Q: What does r2SCAN+SOC give for Al substituting for Zn in BaMgZn2Ga2 [P-3m1] (1 in 18)?
A: The near-Fermi-level density of states (DOS, window half-width ≈ 0.4 eV) is 0.412 states/eV per atom.

Task: estimate the HSE06 hybrid DFT result for Ca2NbN3 [C2/c].
Answer: computed E_g (direct) 2.596 eV

Q: What does r2SCAN meta-GGA give for V_S× (site 3 of 4) in tetragonal Hg₃Zn₄S₇ [No. 119] (vs. pure elements, 28 atoms/cell)?
A: The defect formation energy is 1.97 eV.

Q: What does DFT (PBEsol) give for Ga_Cr in monoclinic Cu₂CoCrO₄ [No. 12] (1 of 4 replaced)?
A: The total spin moment per cell is 3 μB and the maximum local spin moment is 2.418 μB.

Task: estimate the HSE12s result for the (100) surface of SrMgSi [Pnma] (7.7 Å film).
Answer: computed E_g 0.34 eV

Task: estimate the DFT (PBEsol) result for the (101) tetragonal Ta₄CoP surface [No. 124] (3.8 Å thick layer).
Answer: near-Fermi-level density of states (DOS, window half-width ≈ 0.2 eV) 1.008 states/eV per atom

Task: estimate the MACE-MPA-0 (machine-learned potential) result for cubic Ag₆SbAsO₈ [No. 195].
Answer: ΔH_f -0.72 eV/atom

Q: What does DFT-LDA give for Sb_S in orthorhombic AgBiSF₂ [No. 63] (1 of 6 replaced)?
A: The total spin moment per cell is 1 μB and the maximum local spin moment is 0.477 μB.

Q: What does r2SCAN+rVV10 give for P_As (site 2 of 2) in tetragonal Ti₃Ni₄As₄ [No. 121] (1 of 12 replaced) (remark: doubtful: it includes the strain energy of another functional's geometry)?
A: The substitution energy is -0.34 eV.

Q: What does HSE06+D3(BJ) give for a sheet of orthorhombic NbMoSe₃Te [No. 31] (2 layers thick) (remark: doubtful)?
A: The electron work function is 5.70 eV.

Q: What does r2SCAN meta-GGA give for cubic YZrZn₄ [No. 216]?
A: The a is 7.500 angstrom.

Task: estimate the mBEEF result for monoclinic Co₂Ti₃Ge₄ [No. 12] (remark: doubtful: it includes the strain energy of another functional's geometry).
Answer: ΔH_f -0.49 eV/atom

Task: estimate the DFT (PBEsol) result for Pd_Ag (next to 9 Ag and 3 Cu) in trigonal CoAg₄Cu₃ [No. 156] (Pd doping level: 6.25%).
Answer: a 2.725 angstrom, c-axis lattice parameter 17.44 angstrom, average bond length at the dopant site (12 nearest neighbors) 2.740 angstrom and relative variation of the volume per atom -0.430 %

Q: What does r2SCAN+rVV10 give for orthorhombic ordered Sn₀.₁Ge₀.₂Si₀.₇ [No. 44]?
A: The computed largest eigenvalue gap in the neighborhood of the Fermi level is 0.307 eV and the computed highest occupied to lowest unoccupied eigenvalue gap is 0.307 eV.

Q: What does DFT (PBEsol) give for Co_Pt in monoclinic Pt₄Cu₃Al [No. 12] (1 of 16 replaced)?
A: The near-Fermi-level density of states (DOS, window half-width ≈ 0.4 eV) is 0.544 states/eV per atom, the spin polarization P close to the Fermi level is -20.48 %, the total spin moment per cell is 1.602 μB and the maximum local spin moment is 1.498 μB.

In the lab, PdCd (P4/mmm) shows a volume of 16.64 Å³/atom (diffraction).
Task: estimate the DFT (PBEsol) result for tetragonal PdCd [No. 123].
Answer: V/N 16.6 Å3/atom

Task: estimate the r2SCAN+SOC result for tetragonal Ga₂Sn₂Bi [No. 127].
Answer: near-Fermi-level density of states (DOS, window half-width ≈ 0.2 eV) 0.408 states/eV per atom

Q: What does DFT-LDA give for Y_Ga× in monoclinic YGaI₄ [No. 12] (calculated in a cell of 36 atoms) (remark: doubtful)?
A: The computed largest eigenvalue gap in the neighborhood of the Fermi level is 1.478 eV.

Task: estimate the r2SCAN+SOC result for the (110) surface of Pt3Sn4 [C2/m] (8.0 Å film).
Answer: electron work function 4.63 eV

Q: What does HSE06 hybrid DFT give for the (100) tetragonal Cs₂MoOBr₅ surface [No. 107] (3.7 Å thick layer)?
A: The computed E_g is 2.72 eV.

Task: estimate the MACE-MPA-0 (machine-learned potential) result for RuCu8Al3 [P3m1].
Answer: elastic stiffness c44 37.23 GPa and polycrystalline Poisson's ratio ν (Hill average) 0.376

Task: estimate the r2SCAN meta-GGA result for Vac_O× (1-fold site) in orthorhombic CdVO₃ [No. 62] (vs. pure elements, 40 atoms/cell).
Answer: defect formation energy 4.92 eV

Q: What does HISS give for the (110) tetragonal Ir₃Ni surface [No. 123] (3.8 Å thick layer)?
A: The electron work function is 5.80 eV.

In the lab, La2S3 (phase not stated) shows a formation enthalpy of -292 kcal/mol (298 K).
Task: estimate the r2SCAN meta-GGA result for rhombohedral lanthanum sulfide [No. 167].
Answer: ΔH_f -2.46 eV/atom